First-principles data

## Pb5 S4 Te1(110) in I4/m, #87, t_film = 13.4 Å
GGA-PBE results
calculated direct band gap: 0.892 eV

## As1 Ga1 In1 P1(11-20) in P3m1, #156, t_film = 4.1 Å
PBE0@PBE results
calculated direct band gap: 3.284 eV

## Bi1 Sb1 Se4 Sn1 in R3m, #160
PBE0 results
calculated direct band gap: 0.940 eV

## Nb2HfO6 in P42/mnm, (001) surface, 9.0 Å film
HSE06 hybrid DFT results
remark: doubtful: the cells may differ in a second way, such as a distortion that only some of them made, so their differences needn't come from the stated change
calculated direct band gap: 2.132 eV

## Ge1 O4 Sn3 in P2_1, #4, sheet, thickness of 2 layers
PBE0@PBE results
calculated direct band gap: 3.366 eV

## wurtzite SiGe(11-20), 5.8 Å film with H-terminated surfaces
GGA-PBEsol results
calculated direct band gap: 2.469 eV

## wurtzite GaSb
PBE+D3 results
calculated direct band gap: 0.192 eV
measured: GaSb (P63mc): band gap 0.84 eV (nanostructure, monochromated valence EELS onset)

## HfPt2S6 in P-31m, sheet, 2 layers
SCAN results
calculated direct band gap: 1.705 eV

## cubic CsO4Cl(110) in F-43m, #216, t_film = 8.6 Å
PBE0@PBE results
remark: doubtful: the cell's symmetry or starting geometry may have kept it from a lower structure
calculated direct band gap: 7.309 eV

## Hf1 Si2 Ti1, (100) film, ca. 7 Å thick, in the ordered crystal's own setting, outermost Ti sites occupied by Zr
revPBE results
remark: doubtful: the gap is so narrow that the bands may be crossed or inverted
calculated direct band gap: 0.042 eV

## CdI2-type MgI2, sheet, layer number N = 1
HSE06@PBE results
calculated direct band gap: 5.059 eV

## B1 NaBr(110), t_film = 12.6 Å
AM05 results
calculated direct band gap: 3.875 eV
measured: bulk NaBr (Fm-3m): band gap 7.1 eV

## Cd1 Hg1 S2(100) in Pca2_1, #29, t_film = 3.6 Å
HSE06@PBE results
calculated direct band gap: 2.267 eV

## altaite (PbTe)
PBE0@PBE results
calculated direct band gap: 1.737 eV
measured: smallest direct gap 0.32 eV (rocksalt, 300 K)

## Sb2 Ti1 Zn1 in R3m, #160, sheet, layer number N = 1
DFT-LDA results
calculated direct band gap: 0.820 eV

## Be3 Cd1 S3 Se1(11-20) in R3m, #160, t_film = 5.4 Å
HSE03 results
calculated direct band gap: 2.499 eV

## rock-salt KCl in Fm-3m, (001) surface, 18.7 Å film
PBE0@PBE results
calculated direct band gap: 7.061 eV
measured: bulk KCl (Fm-3m): band gap 8.4 eV (direct)

## rock-salt AgCl
GGA-PBE results
calculated direct band gap: 2.906 eV
measured: smallest direct gap 5.15 eV (single crystal, direct transition at zone centre)

## InGaN2 in R-3m
PBE0 results
calculated direct band gap: 2.322 eV
measured: In0.5Ga0.5N (alloy, wurtzite, P63mc): band gap 1.75 eV (film, 295 K, optical absorption)

## ferroelectric LiTaO3 in R3c, #161
GGA-PBEsol results
calculated direct band gap: 3.874 eV
measured: smallest direct gap 4.9 eV (298 K)

## Al3 As1 N1 P1(11-20) in P3m1, #156, t_film = 7.3 Å
SCAN results
calculated direct band gap: 1.688 eV

## Ag3 Bi1 In2 O6(010) in C2/m, #12, t_film = 15.3 Å
PBEsol+D3(BJ) results
calculated direct band gap: 1.648 eV

## Mo1 S3 Se3 W2 in Cm, #8, sheet, thickness of 2 layers
r2SCAN+D3(BJ) results
calculated direct band gap: 1.483 eV

## NaTaO3 in R3c
GGA-PBEsol results
calculated direct band gap: 2.806 eV
measured: NaTaO3 (orthorhombic perovskite, Pnma): band gap 4.0 eV

## LaOF in F-43m, (110) surface, 8.2 Å film
HSE06@PBE results
calculated direct band gap: 5.401 eV

## 2H-SiC in P63mc, (11-20) surface, 7.7 Å film, hydrogen-capped
GGA-PBEsol results
calculated direct band gap: 2.893 eV
measured: bulk SiC (3C, F-43m): smallest direct gap 6.0 eV (298 K)

## As1 Ga3 P2(100) in I-4m2, #119, t_film = 7.8 Å
GGA-PBE results
calculated direct band gap: 1.628 eV

## beta-GaS in P6_3/mmc, #194, sheet, thickness of 2 layers
HSE06@PBE results
calculated direct band gap: 3.106 eV
measured: bulk GaS (P63/mmc): smallest direct gap 2.92 eV (modulated reflectance at room temperature)

## Ge1 Mg1 O2(001) in Pnma, #62, t_film = 10.1 Å
PBE0@PBE results
calculated direct band gap: 3.487 eV

## ZrTiO4 in Pc, (010) surface, 14.9 Å film
HSE06 hybrid DFT results
calculated direct band gap: 4.726 eV
measured: bulk ZrTiO4 (alloy, Pbcn): band gap 3.65 eV (diffuse reflectance at room temperature)

## Hg2 Se1 Te1(11-20) in P3m1, #156, t_film = 6.7 Å
PBE+D3(BJ) results
calculated direct band gap: 1.266 eV

## WZ AlAs(10-10), t_film = 10.5 Å
HSE03 results
calculated direct band gap: 2.201 eV
measured: bulk AlAs (F-43m): smallest direct gap 3.0 eV (approximate)